Q: What does r2SCAN+D3(BJ) give for C6H5NO2 (P-1) (at 2 GPa) (remark: doubtful: two programs disagree under rVV10)?
A: The volume is 8.3 Å3/atom.
Experimentally, C6H5NO2 (P-1) at ambient pressure has a volume of 9.83 Å³/atom (293 K, diffraction).

Q: What does v2-sregTM give for β-AgAlO<sub>2</sub> (uniaxially strained by +1.5% along [010])?
A: The median photon energy of the optical transitions is 7.557 eV.

Task: estimate the OFR2 result for Au<sub>4</sub>In<sub>3</sub>Sb<sub>3</sub> (P3m1).
Answer: density of states within about 0.2 eV of the Fermi energy 0.369 states/eV per atom

Q: What does DFT (r2SCAN) give for SrCaPb (Pnma) (+1.2% shear strain between [010] and [001])?
A: The theoretical E<sub>g</sub> (direct) is 0.592 eV.

Task: estimate the DFT (LDA) result for In<sub>2</sub>AlGa<sub>3</sub>Se<sub>6</sub> (P-1) (ordered P-1 structure with 40% unlike-atom pairs) (remark: doubtful: it includes the strain energy of another functional's geometry).
Answer: energy difference ΔE with respect to the Cm ordered configuration 0.592 meV/atom

Task: estimate the PET-MAD-S 1.6 (machine-learned potential) result for ZnGaAsS (R3m) (biaxial ε<sub>∥</sub> = +0.8%, (0001) plane).
Answer: strain-induced change in total energy 1.198 meV/atom and mean biaxial stress (tension positive) 1.129 GPa

Q: What does hybrid DFT (HSE06) give for ThCuPO (P4/nmm) (+2% biaxial strain in the (110) plane, other dimensions held)?
A: The density of states within about 0.2 eV of the Fermi energy is 0.015 states/eV per atom.

Q: What does vdW-DF2 give for CsHSe (P2<sub>1</sub>/m)?
A: The hole effective mass (harmonic mean over directions) is 0.906 m₀.

Task: estimate the DFT (r2SCAN) result for InGa3PSb3 (Amm2).
Answer: E<sub>form</sub> -0.26 eV per atom

Q: What does PET-OMat-S (machine-learned potential) give for Co<sub>2</sub>Sn<sub>3</sub> (P6<sub>3</sub>/mmc)?
A: The volume is 18.9 Å3/atom.

Q: What does DFT (r2SCAN) give for LiAg<sub>2</sub>TaSe<sub>4</sub> (I-4) (uniaxially strained by -3% along [100])?
A: The volume is 25.9 Å3/atom.

Q: What does hybrid DFT (HSE06) give for ZrSb (P2<sub>1</sub>3)?
A: The density of states within about 0.2 eV of the Fermi energy is 0.329 states/eV per atom, the arithmetic mean of the Voigt and Reuss shear moduli is 67.54 GPa, the Hill-averaged Young's modulus is 169.6 GPa, the elastic stiffness coefficient c<sub>11</sub> is 230.4 GPa, the elastic stiffness coefficient c<sub>12</sub> is 58.25 GPa and the elastic stiffness coefficient c<sub>44</sub> is 57.41 GPa.

Task: estimate the DD-r2SCANH result for Ca<sub>2</sub>PbBr<sub>6</sub> (P-31m).
Answer: theoretical E<sub>g</sub> (direct) 5.714 eV

Task: estimate the DFT-PBEsol result for alpha-NaHg (external pressure of 1 GPa).
Answer: volume 23.4 Å3/atom
In the lab, NaHg (Cmcm) at ambient pressure shows a volume of 25.26 Å³/atom (diffraction).

Q: What does DFT-PBEsol give for ordered Cd<sub>0.75</sub>Hg<sub>0.25</sub>Te (R3m) (remark: doubtful: the gap is so narrow that the bands may be crossed or inverted)?
A: The theoretical band gap is 0.12 eV.
When Cd0.75Hg0.25Te (alloy, F-43m) is measured, the optical gap is 1.15 eV (film, electrodeposited as x = 0.72, annealed at 300 C with Hg loss, optical absorption).

Q: What does HSE06+D3 give for C2F6Se (P21/m) (at 3 GPa)?
A: The theoretical E<sub>g</sub> (direct) is 4.422 eV.

Task: estimate the MACE-MPA-0 (machine-learned potential) result for Co<sub>4</sub>Ni<sub>3</sub>Ag (P-4m2).
Answer: incompressibility 178 GPa

Q: What does BEEF-vdW give for Y2Ru3Au (R-3m)?
A: The density of states within about 0.2 eV of the Fermi energy is 1.184 states/eV per atom.

Q: What does DFT (r2SCAN) give for Mo<sub>3</sub>Co<sub>4</sub>Sn<sub>2</sub> (P-3m1) (shear strain of +2.25% between the [1-100] and [0001] directions)?
A: The total magnetic moment per atom is 0.81 μB/atom.

Task: estimate the r2SCAN+D3(BJ) result for Mg<sub>2</sub>ScAs<sub>2</sub> (P-3m1).
Answer: density of states within about 0.2 eV of the Fermi energy 0.434 states/eV per atom

Task: estimate the EAM (force field) result for TiCu5 (F-43m) (+1% uniaxial strain along [110]).
Answer: volume 13.2 Å3/atom

Task: estimate the SevenNet-0 (machine-learned potential) result for Y<sub>3</sub>Pt<sub>2</sub>Au<sub>3</sub> (P-62m) (remark: without LO-TO splitting).
Answer: ω<sub>max</sub>(Γ) 153 cm-1

Task: estimate the MACE-MPA-0+D3(BJ) (machine-learned potential) result for Kr (Fm-3m).
Answer: arithmetic mean of the Voigt and Reuss shear moduli 1.15 GPa, Hill-averaged Young's modulus 2.98 GPa, elastic stiffness coefficient c<sub>11</sub> 3.37 GPa, elastic stiffness coefficient c<sub>12</sub> 2.05 GPa, elastic stiffness coefficient c<sub>44</sub> 1.66 GPa and Hill-averaged Poisson ratio 0.300

Task: estimate the DFT-PBEsol result for CrMnPt<sub>6</sub> (P4/mmm).
Answer: lattice parameter a 3.873 Å, c lattice constant 7.724 Å, density 18.31 g/cm^3 and nearest-neighbor distance averaged over all atoms 2.726 Å